formula	space group	system	method	remark	result	experiment
nickel(II) titanate	R32	R32 chemical order, 88% hetero-pairs	PBEsol+U	not the ground state	maximum atom-resolved spin moment 1.692 Bohr magnetons	NiTiO3 (ilmenite, R-3): ordered moment = 2.25 μB (for Ni)
Li2MnBr5 (lithium manganese bromide)	Cm	-	r2SCANh	-	maximum atom-resolved spin moment 3.921 Bohr magnetons	-
manganese(II) oxide	R-3m	-	r²SCAN	-	maximum atom-resolved spin moment 4.445 Bohr magnetons	ordered moment = 4.7 μB (NaCl type, rhombohedrally distorted, for Mn)
intermetallic Mn2Mo3Pt2Ni3	P4/mmm	+2% biaxial strain parallel to (110)	r²SCAN	doubtful	maximum atom-resolved spin moment 3.948 Bohr magnetons; mean biaxial stress (tension positive) 4.588 GPa	-
BiCrO3	R3c	-	GGA-PBEsol	not the ground state	maximum atom-resolved spin moment 2.743 Bohr magnetons	BiCrO3 (C2/c): ordered moment = 2.55 μB (for Cr, by neutron diffraction)
Pu4BiAs3 (plutonium bismuth arsenide)	Pm-3m	-	GGA-PBEsol	-	maximum atom-resolved spin moment 4.753 Bohr magnetons; Poisson's ratio from the Hill-averaged bulk and shear moduli 0.263; longitudinal acoustic velocity (polycrystalline average) 3.402 km s⁻¹; aggregate shear-wave velocity V_S 1.930 km s⁻¹; Debye temperature (elastic) 216.1 K	-
Fr2CuCl5 (francium copper chloride)	P4/mmm	-1.5% biaxial strain parallel to (001)	r²SCAN	doubtful: the k-mesh, or the interpolation on it, may be too coarse	maximum atom-resolved spin moment 0.490 Bohr magnetons	-
C3 Cs1 Mn1 N3	Fm-3m	-	HSE	-	maximum atom-resolved spin moment 1.775 Bohr magnetons	-
Sr2CoZnO2Te2	P3m1	-	r²SCAN	-	maximum atom-resolved spin moment 2.413 Bohr magnetons	-
beta-plutonium sesquioxide	-	+2.4% uniaxial strain parallel to [11-20]	r²SCAN	-	maximum atom-resolved spin moment 4.333 Bohr magnetons; E_strain 3.365 meV atom⁻¹; tension-positive uniaxial stress 3.136 GPa	Pu2O3 (P-3m1): ordered moment = 0.6 μB (for Pu, below 19 K, by neutron diffraction, on a polycrystal)
Cs2NiF4 (cesium nickel fluoride)	I4/mmm	-	r2SCAN+rVV10	-	maximum atom-resolved spin moment 1.725 Bohr magnetons	-
KDyO2 (potassium dysprosium oxide)	R-3m	-	HSE	-	maximum atom-resolved spin moment 4.878 Bohr magnetons	-
ScVTa2O8 (scandium vanadium tantalum oxide)	P2	-	mBEEF	-	maximum atom-resolved spin moment 1.903 Bohr magnetons	-
Re2 S4 Te2 V1	P3m1	-	HSE06+D3(BJ)	-	maximum atom-resolved spin moment 1.256 Bohr magnetons	-
Mn6ZnSnN2 (manganese zinc tin nitride)	P4/mmm	-	HSE	-	maximum atom-resolved spin moment 3.812 Bohr magnetons	-
IrIn2BiO8	Cmmm	+1.6% biaxial strain in the (001) plane, other dimensions held	r²SCAN	-	maximum atom-resolved spin moment 1.136 Bohr magnetons; E_strain 6.289 meV atom⁻¹; mean biaxial stress (tension positive) 5.193 GPa	-
Co1 Cu1 O7 P2	C2	under an applied pressure of 8 GPa	r²SCAN	-	maximum atom-resolved spin moment 2.809 Bohr magnetons	-
RbCr5S8 (rubidium chromium sulfide)	C2/m	+1.5% biaxial strain parallel to (001)	GGA-PBEsol	-	maximum atom-resolved spin moment 2.665 Bohr magnetons; E_strain 3.345 meV atom⁻¹; mean biaxial stress (tension positive) 1.989 GPa	-
LiCoCl3 (lithium cobalt chloride)	Cmc21	AFM, alternating (001) planes	PBEsol+SOC	-	maximum atom-resolved spin moment 2.421 Bohr magnetons; maximum magnitude of the site-projected orbital moment 0.176 Bohr magnetons	-
InMnVH6 (indium manganese vanadium hydride)	P312	-	HSE	doubtful	maximum atom-resolved spin moment 2.269 Bohr magnetons	-
Se5 Te3 V1 W3	P3m1	-	HSE12	-	maximum atom-resolved spin moment 1.869 Bohr magnetons	-
MgMnW2O8 (magnesium manganese tungsten oxide)	P2	120° spin spiral	GGA-PBEsol	-	maximum atom-resolved spin moment 3.852 Bohr magnetons; energy relative to the solution from a ferromagnetic initial guess -22.66 meV per Mn atom	-
HfCr2TiN2 (hafnium chromium titanium nitride)	Pm	shear strain of +2.25% between the [100] and [010] directions	HSE	doubtful	maximum atom-resolved spin moment 1.981 Bohr magnetons	-
O4 Te3 U4	I4/mmm	+1.5% uniaxial strain parallel to [001]	r²SCAN	-	maximum atom-resolved spin moment 2.516 Bohr magnetons	-
VAlO3 (vanadium aluminum oxide)	P63/mmc	up-up-down-down magnetic structure	mBEEF	-	maximum atom-resolved spin moment 1.935 Bohr magnetons; total energy difference ΔE relative to the FM-initialised state 0.144 meV per V atom	-
Mn2AlGaN	P4/mmm	-	HSE	-	maximum atom-resolved spin moment 3.692 Bohr magnetons	-
CoNi3Al2	Pmmm	spins 120° spiral	AM05	-	maximum atom-resolved spin moment 1.496 Bohr magnetons; relative energy vs. the run started with all spins parallel -4.804 meV per Co atom	-
Cu2MnSiS3Se	Cm	at 5 GPa	optPBE-vdW	-	maximum atom-resolved spin moment 4.103 Bohr magnetons	-
Tl2MnSnTe4 (thallium manganese tin telluride)	I-42m	+2% biaxial strain parallel to (001)	MN15-L	-	maximum atom-resolved spin moment 4.610 Bohr magnetons	-
Mn5SeTe4	I-4m2	spins ferromagnetic	mBEEF	-	maximum atom-resolved spin moment 4.496 Bohr magnetons	-
A-gadolinia	-	shear strain of +5.4% between the [11-20] and [1-100] directions	HSE	-	maximum atom-resolved spin moment 6.844 Bohr magnetons	-
Fe1 I1 O6 Rb1	P312	under an applied pressure of 5 GPa	PBEsol+U+SOC	-	maximum atom-resolved spin moment 3.139 Bohr magnetons; maximum magnitude of the site-projected orbital moment 0.021 Bohr magnetons	-